Simulation summary

GGA-PBEsol gives Sr₃P₄ (space group #43) (uniaxial strain ε = +3% along [001]) a unit cell dimension a of 14.09 Å, a unit cell dimension b of 17.06 Å, a unit cell dimension c of 5.967 Å, a crystal density of 3.583 g/cc, a mean NN distance of 2.577 Å and a min. P–1NN distance of 2.236 Å. Experiment gives Sr3P4 (Fdd2) a = 14.3, b = 17.372, c = 5.839 Å (diffraction, on the paper's own axes).
GGA-PBE predicts that SrHoNiAs2 (space group Cmc21) has a unit cell dimension a of 4.172 Å, a unit cell dimension b of 16.07 Å and a unit cell dimension c of 6.983 Å.
GGA-PBE gives Sr₂PtTeO₆ (space group #87) (at 6 GPa) a unit cell dimension a of 5.675 Å, a unit cell dimension c of 8.293 Å, a crystal density of 7.386 g/cc, a mean NN distance of 2.160 Å, a min. Sr–1NN distance of 2.583 Å and a maximum first-shell bond length around strontium of 2.837 Å.
r²SCAN predicts that Li₅PS₄Cl₂ (space group #38) (uniaxial strain ε = -0.75% along [010]) has a unit cell dimension a of 7.175 Å, a unit cell dimension b of 10.29 Å, a unit cell dimension c of 5.961 Å, a crystal density of 1.999 g/cc, a mean NN distance of 2.219 Å and a min. Li–1NN distance of 2.299 Å.
GGA-PBE gives Ag₂CoSnO₄ (space group #12) (non-spin-polarized) a unit cell dimension a of 13.23 Å, a unit cell dimension b of 3.095 Å, a unit cell dimension c of 5.288 Å, a crystal density of 7.089 g/cc and a mean NN distance of 2.057 Å.
GGA-PBEsol predicts that zinc-blende ZnSe (space group F-43m) (+2% uniaxial strain along [111]) has a unit cell dimension a of 5.658 Å, a crystal density of 5.295 g/cc, a mean NN distance of 2.446 Å, a min. Se–1NN distance of 2.446 Å, a maximum first-shell bond length around selenium of 2.463 Å and a mean ε_trans of -0.478 %. As measured, unstrained ZnSe (F-43m) has a = 5.671 Å (300 K) and a density of 5.266 g/cm³.
GGA-PBEsol gives SrPbHf₂O₆ (space group #38) (uniaxial strain ε = -1.6% along [010]) a unit cell dimension a of 4.151 Å, a unit cell dimension b of 8.043 Å, a unit cell dimension c of 8.176 Å, a crystal density of 9.098 g/cc, a mean NN distance of 2.145 Å and a min. O–1NN distance of 2.024 Å.
GGA-PBEsol predicts that GeSi₆C (space group #6) (uniaxial strain ε = +1.6% along [010]) has a unit cell dimension a of 6.043 Å, a unit cell dimension b of 3.682 Å, a unit cell dimension c of 6.351 Å, a crystal density of 2.975 g/cc, a mean NN distance of 2.150 Å and a min. C–1NN distance of 1.932 Å.
GGA-PBEsol predicts that In₃GaO₆ (space group #146) has a unit cell dimension a of 5.387 Å, a unit cell dimension c of 14.22 Å, a crystal density of 7.113 g/cc, a mean NN distance of 2.048 Å, a min. In–1NN distance of 2.108 Å and a maximum first-shell bond length around indium of 2.276 Å.
GGA-PBEsol gives a sheet of TbLaTe6 a unit cell dimension a of 4.327 Å, a mean NN distance of 3.122 Å, a separation of the outermost nuclei along the surface normal of 9.180 Å, a min. Te–1NN distance of 3.060 Å and a maximum first-shell bond length around tellurium of 3.356 Å.
GGA-PBEsol predicts that Hg4S3Te (space group I-42m) (+1.2% biaxial strain in the (001) plane) has a unit cell dimension a of 6.121 Å, a unit cell dimension c of 23.68 Å, a crystal density of 7.683 g/cc, a mean NN distance of 2.589 Å, a min. Te–1NN distance of 2.762 Å and a maximum first-shell bond length around tellurium of 2.795 Å.
GGA-PBEsol gives YRh₂Ge₂ (space group #139) a unit cell dimension a of 4.080 Å, a unit cell dimension c of 10.26 Å, a crystal density of 8.554 g/cc and a mean NN distance of 2.573 Å. When it is measured, a = 4.103, c = 10.207 Å (diffraction).